DFT results

Stillinger-Weber (force field) predicts that CdHgZn2Te4 (P3m1) has a cell volume per atom of 31.0 Å^3/atom.

DFT-PBEsol predicts that Fe3PdN (Pm-3m) has a cell volume per atom of 11.0 Å^3/atom.

PBE+D3(BJ) predicts that InGaPAs (P3m1) (-3% uniaxial strain along [0001]) (remark: without LO-TO splitting) has a top zone-centre optical mode of 361 cm⁻¹.

SevenNet-0 (machine-learned potential) gives Ti2N2O (Cmc21) (-3% uniaxial strain along [001]) a strain energy E_s of 2.464 meV/atom and a σ_uniaxial (tensile > 0) of -1.472 GPa.

DFT (LDA) predicts that aluminium nitride (P63/mmc) has a cell volume per atom of 8.3 Å^3/atom. Experimentally, AlN (P63mc) has a volume of 10.43 Å³/atom (diffraction).

MACE-MPA-0 (machine-learned potential) predicts that Ag3CuI4 (P-43m) has a cell volume per atom of 34.3 Å^3/atom.

PBE+U gives Sr3FeV2O9 (P-3m1) an enthalpy of formation of -2.74 eV atom⁻¹.

MACE-MPA-0 (machine-learned potential) gives Ti2Si3C3Sn2 (R3m) (remark: without LO-TO splitting) a top zone-centre optical mode of 769 cm⁻¹.

HSE03 gives antiperovskite Ca3PbO (Pm-3m) (at 3 GPa) a calculated E_gap of 0.16 eV.

DFT-PBE gives TaWTe8 (P422) an enthalpy of formation of -0.09 eV atom⁻¹.

BLYP gives WMoO6 (P4mm) (-0.8% uniaxial strain along [100]) a strain energy E_s of 0.595 meV/atom and a σ_uniaxial (tensile > 0) of -1.575 GPa.

EAM (force field) predicts that CsCl-type FeCo has a G_VRH of 68.39 GPa, a modulus of elasticity (Hill average) of 183.0 GPa, a C11 of 221.9 GPa, a C12 of 171.0 GPa, a C44 of 129.1 GPa and a Poisson's ratio (Hill) of 0.338.

PW91 predicts that MgRuP2 (R3m) (remark: doubtful: it includes the strain energy of another functional's geometry) has an enthalpy of formation of -0.15 eV atom⁻¹.

r²SCAN+rVV10 gives Hf2TaS3Se3 (P3m1) (-3.6% biaxial strain in the (0001) plane, other dimensions held) a density of electronic states g(E) within roughly 0.2 eV on either side of the Fermi level of 0.261 states/eV per atom.

PET-OMat-S (machine-learned potential) predicts that GePbCSn (P3m1) (+1.5% biaxial strain in the (0001) plane) has a strain energy E_s of 3.897 meV/atom and an average in-plane normal stress (+ tensile, − compressive) of 1.637 GPa.

HSE06@PBE predicts that Al3InP4 (P-43m) (+0.5% biaxial strain in the (001) plane) has a calculated E_gap of 2.35 eV.

DFT-PBEsol gives ScZnInO4 (R3m) (+2.25% biaxial strain in the (11-20) plane) a directionally averaged hole effective mass (harmonic mean) of 1.753 mₑ, a strain energy E_s of 7.965 meV/atom and an average in-plane normal stress (+ tensile, − compressive) of 4.699 GPa.

DFT-PBE predicts that a sheet of Al3Se2S has an EA of 3.90 eV.

MACE-MPA-0 (machine-learned potential) gives HfTa3C4 (Pm-3m) (remark: without LO-TO splitting) a top zone-centre optical mode of 624 cm⁻¹.

MEAM (force field) gives MnCo (P4/mmm) (-3% biaxial strain in the (110) plane, other dimensions held) a strain energy E_s of 26.19 meV/atom and an average in-plane normal stress (+ tensile, − compressive) of -13.18 GPa.

DFT-PBE predicts that CdZnS2 (P3m1) (+1.5% uniaxial strain along [1-100], other dimensions held) has a calculated lowest direct bandgap of 1.265 eV.

Tersoff (force field) predicts that GeSi2 (Cm) (+1.5% uniaxial strain along [001]) has a strain energy E_s of 1.904 meV/atom and a σ_uniaxial (tensile > 0) of 1.959 GPa.

DFT-PBEsol predicts that InYO3 (P3m1) has a calculated E_gap of 1.98 eV. In experiments on InYO3 (P63cm), the band gap is 3.8 eV (powder, diffuse reflectance edge).

DFT-PBE predicts that Pb2SnTiO6 (I4/m) (-1% biaxial strain in the (100) plane) has a calculated E_gap of 2.22 eV.